Computed values

Task: estimate the HSEsol result for a slab cut parallel to the (10-10) plane of TiS (~8 Å thick, outermost S replaced by Te).
Answer: largest local magnetic moment (spin contribution) 1.094 Bohr magnetons

Measurements on NaFeO2 (β, Pna21) find an ordered moment of 4.2 μB (for Fe, 290 K).
Task: estimate the DFT (LDA) result for monoclinic NaFeO2 [C2/m, #12].
Answer: largest local magnetic moment (spin contribution) 3.980 Bohr magnetons

Task: estimate the r2SCAN+D3(BJ) result for a neutral Ba vacancy in Ba2TiSnO6 [Fm-3m] (30-atom cell).
Answer: largest local magnetic moment (spin contribution) 0.153 Bohr magnetons

Q: What does DFT (r2SCAN) give for a neutral vacancy on the phosphorus sublattice (VP) (site 3 of 5) in rhombohedral InGa3AlP5 [R3m, #160] (40-atom simulation cell)?
A: The largest local magnetic moment (spin contribution) is 0.064 Bohr magnetons.

As measured, MnS (α, Fm-3m) has an ordered moment of 5 μB (for Mn, low temperature, neutron diffraction).
Task: estimate the DFT (r2SCAN) result for rhombohedral MnS [R-3m, #166].
Answer: largest local magnetic moment (spin contribution) 4.303 Bohr magnetons

When MnSO4 (Cmcm) is measured, the ordered moment is 4.8 μB (for Mn, 4.2 K, neutron powder diffraction).
Task: estimate the rSCAN result for α-MnSO4.
Answer: largest local magnetic moment (spin contribution) 4.496 Bohr magnetons

Task: estimate the optB88-vdW result for the (001) surface of NiNbO4 [P2/c] (7.5 Å film).
Answer: largest local magnetic moment (spin contribution) 0.773 Bohr magnetons

Task: estimate the DFT-PBEsol result for a 2D sheet of NiIBr.
Answer: largest local magnetic moment (spin contribution) 1.298 Bohr magnetons

Task: estimate the SCAN result for a nickel-on-cobalt substitution (NiCo) (6-fold site) in tetragonal Co3O4 [I41/amd, #141] (1-in-12 replacement).
Answer: largest local magnetic moment (spin contribution) 2.601 Bohr magnetons

Task: estimate the revTPSS result for Co substituting for Fe in full-Heusler TaFe2Al [Fm-3m] (1 in 16).
Answer: largest local magnetic moment (spin contribution) 0.604 Bohr magnetons

Q: What does DFT-PBE give for MnAlO3 [P-1]?
A: The largest local magnetic moment (spin contribution) is 3.039 Bohr magnetons.

Q: What does rev-vdW-DF2 give for a 2D sheet of alpha-TiCl3 [R-3, #148] (2L)?
A: The largest local magnetic moment (spin contribution) is 0.834 Bohr magnetons.

Q: What does HSEsol give for cubic Ba2NbRuO6 [Fm-3m, #225]?
A: The largest local magnetic moment (spin contribution) is 0.658 Bohr magnetons.

Q: What does DFT-PBEsol give for the (10-10) surface of Ti2CrN3 [P-3m1] (7.7 Å film) (remark: doubtful: the result may have an error that comes from the set-up or the analysis)?
A: The largest local magnetic moment (spin contribution) is 1.572 Bohr magnetons.

Q: What does r2SCAN+rVV10 give for monoclinic CdFeBr4 [C2/m, #12]?
A: The largest local magnetic moment (spin contribution) is 3.598 Bohr magnetons.

Q: What does rVV10 give for MnSbS3 [R-3]?
A: The largest local magnetic moment (spin contribution) is 2.527 Bohr magnetons.